First-principles data

compound, symmetry, system, method, remark, top zone-centre optical mode [1/cm], measured
t-hafnium(IV) oxide, -, "ε = +3% along [100], all other strain components zero", GGA-PBE, without LO-TO splitting, 621, unstrained HfO2 (P21/c): highest zone-centre phonon = 773 cm⁻¹ (Raman scattering)
digold sulfide, Pn-3m, -, PET-MAD-S 1.6 (machine-learned potential), without LO-TO splitting, 368, -
InBiFe₂O₆, R3, -, CHGNet 0.3.0 (machine-learned potential), without LO-TO splitting, 544, -
Al3P2As, P3m1, +1.5% uniaxial strain along [0001], SevenNet-0 (machine-learned potential), without LO-TO splitting, 395, -
MoCSi, I4mm, ε_biax = +0.8% in the (001) plane, GGA-PBEsol, without LO-TO splitting, 457, -
CaZnO₂, R-3m, -, MACE-MPA-0 (machine-learned potential), without LO-TO splitting, 526, -
ordered ZnSe₀.₅Te₀.₅, P3m1, under 4 GPa, Stillinger-Weber (force field), without LO-TO splitting, 328, -
NaAlSi, P4/nmm, uniaxial strain ε = +1.5% along [001], r2SCAN meta-GGA, without LO-TO splitting, 413, -
B₂NP, P-6m2, -, DFT-LDA, without LO-TO splitting, 1366, -
MgZn₂SeTe₂, P3m1, -, GGA-PBE, without LO-TO splitting, 298, -
ordered Ge₀.₅Si₀.₅O₂, Cmmm, ε_biax = +2% in the (001) plane, GGA-PBEsol, without LO-TO splitting, 835, -
Zn₆SeTe₅, P-3m1, -, PET-MAD-S 1.6 (machine-learned potential), without LO-TO splitting, 158, -
SnSi₂Ge₃, I-4m2, -, DFT-LDA, without LO-TO splitting, 391, -
Ni₄ZnPb, P-6m2, -, PET-OMat-S (machine-learned potential), without LO-TO splitting, 255, -
germanium(II) telluride, -, sheet, DFT-LDA, without LO-TO splitting, 208, -
zinc-blende ZnS, F-43m, +1.5% shear strain between [110] and [001], WC, without LO-TO splitting, 291, unstrained ZnS (F-43m): highest zone-centre phonon = 277 cm⁻¹ (Raman scattering at room temperature)